Computed values

r2SCAN run on half-Heusler UPtSn finished: cell volume per atom = 24.7 Å^3/atom [expt.: volume 24.14 Å³/atom (diffraction)]
r2SCAN+U run on ZnFeGe2O6 (space group C2/c) finished: cell volume per atom = 11.3 Å^3/atom
PBE run on titanium niobium boride Ti2NbB6 (space group No. 191) finished: cell volume per atom = 8.8 Å^3/atom
r2SCAN+U run on LiVPO4 (space group Cmcm) finished: cell volume per atom = 10.1 Å^3/atom
rev-vdW-DF2 run on Si2O3Br2 (space group No. 5) finished: cell volume per atom = 23.9 Å^3/atom
r2SCAN+D3 run on C2HN3Cl4 (space group No. 11) finished: cell volume per atom = 20.0 Å^3/atom
HSE06 run on calcium gallium nitride Ca3Ga2N4 (space group No. 15) finished: cell volume per atom = 13.7 Å^3/atom
HSE06 run on CsScMo2O8 (space group P-3m1) finished: cell volume per atom = 20.4 Å^3/atom
r2SCAN+U run on Na2NiF6 (space group P321) finished: cell volume per atom = 13.0 Å^3/atom
r2SCAN run on yttrium scandium germanide YSc2Ge (space group No. 123) finished: cell volume per atom = 23.6 Å^3/atom
r2SCAN run on lithium monoboride (space group No. 12) finished: cell volume per atom = 10.5 Å^3/atom
PBE run on zirconium copper germanide Zr3Cu4Ge2 (space group No. 189) finished: cell volume per atom = 16.1 Å^3/atom
r2SCAN run on molybdenum(III) fluoride (space group No. 139) finished: cell volume per atom = 16.4 Å^3/atom [expt.: MoF3 (Pm-3m): volume 14.81 Å³/atom (diffraction)]
r2SCAN run on MoB2O6 (space group No. 31) finished: cell volume per atom = 12.0 Å^3/atom
PBE run on cesium chromium sulfide Cs5CrS4 (space group No. 137) finished: cell volume per atom = 41.7 Å^3/atom
PBE run on lithium chromium chloride Li2CrCl4 (space group No. 65) finished: cell volume per atom = 20.6 Å^3/atom [expt.: Li2CrCl4 (C2/c): volume 20.39 Å³/atom (diffraction)]